Simulation summary

sodium yttrium fluoride (R3̄m), (112̄0)-oriented surface, slab thickness = 7.9 Å
functional: SCAN
electron affinity χ: 1.19 eV

monoclinic GaTe (C2/m), sheet, 2 layers
functional: PBE0@PBE
ionization potential (IP): 5.54 eV
measured: GaTe (C2/m): ionisation energy = 4.95 eV

Sr₄Al₃GaSi₄H₄ (P3m1)
functional: DFT (LDA)
remark: doubtful: it includes the strain energy of another functional's geometry
formation enthalpy: -0.58 eV atom⁻¹

beta-NaFeO2-type zinc germanium nitride, (100)-oriented surface, slab thickness = 8.3 Å
functional: MACE-MPA-0 (machine-learned potential)
surface formation energy: 1.50 J m-2

hexagonal diamond silicon
functional: DFT-PBEsol
atomic volume: 20.0 Å^3/atom
measured: Si (Fd-3m): volume = 20.02 Å³/atom (298 K, diffraction)

CoBi (P6₃/mmc)
functional: DFT-PBEsol
density of states within about 0.4 eV of the Fermi energy: 0.965 states/eV per atom

fluorite-type nickel disilicide, (111)-oriented surface, slab thickness = 15.7 Å
functional: DFT-r2SCAN
remark: doubtful: it includes the strain energy of another functional's geometry
surface formation energy: 1.13 J m-2

zinc-blende GaSb (F-43m), Al substituting for Ga, 1 in 27
functional: DFT-PBE
unit-cell edge length a: 6.219 angstrom
average bond length at the dopant site (4 nearest neighbors): 2.696 angstrom
ΔV/V (per-atom volumes): 0.028 %

Sc2InAl2N5 (R3m), neutral Al-on-In antisite, 40-atom cell, from the pure elements
functional: DFT-r2SCAN
remark: doubtful: it includes the strain energy of another functional's geometry
defect formation enthalpy ΔHf: -2.79 eV

Sn₂CSi₉ (P3)
functional: DFT-r2SCAN
remark: doubtful: the gap is so narrow that the bands may be inverted
electron band mass: 0.33 m₀

Sc₂InN₃ (P3̄m1), (101̄0)-oriented surface, slab thickness = 14.0 Å
functional: rev-vdW-DF2
ionization potential (IP): 3.97 eV

InAl₅N₆ (Cm), Mg replacing Al (site 5 of 5), substitution level 1/15
functional: PET-OMat-S (machine-learned potential)
energy of substitution: 2.16 eV